Crystal, Space group, System, Method, Remark, Result, measured
HfN, P63/mmc, -, PBE, -, average volume per atom 12 Å³/atom, HfN (Fm-3m): volume = 11.53 Å³/atom (diffraction)
tetragonal ordered Ti0.5Zr0.5C, P4/mmm, -, rev-vdW-DF2, without LO-TO splitting, highest-frequency Γ mode without LO–TO splitting 639 cm⁻¹, -
1T-HfS2, -, shear strain of +0.75% between the [1-100] and [0001] directions, PBEsol, -, computed smallest valence-to-conduction band gap at the same k-point 1.684 eV, -
rhombohedral magnesium cadmium zinc selenide Mg2Cd2Zn3Se7, R3m, -, PBE, -, ΔE_f -0.8 eV/atom, -
tetragonal intermetallic TaCo2Al, P4/mmm, -, SevenNet-l3i5 (machine-learned potential), doubtful: it relaxed to a cell whose proportions differ from the given one's by over 8%, Hill-averaged shear modulus G_H 55.18 GPa; Young's modulus E in the Hill approximation 151.4 GPa; C11 234.2 GPa; C12 155.8 GPa; C13 193.9 GPa; C33 243.0 GPa, -
orthorhombic perovskite NbKO3, -, relaxed from Pm, PBEsol, -, ΔE relative to P4mm -2.01 meV/atom, -
monoclinic ordered Mg0.5Zn0.5Se, Cm, -, SevenNet-0 (machine-learned potential), without LO-TO splitting, highest-frequency Γ mode without LO–TO splitting 277 cm⁻¹, -
tetragonal intermetallic FePt3, P4/mmm, -, PBEsol, -, average volume per atom 14 Å³/atom, FePt3 (Pm-3m): volume = 14.42 Å³/atom (diffraction)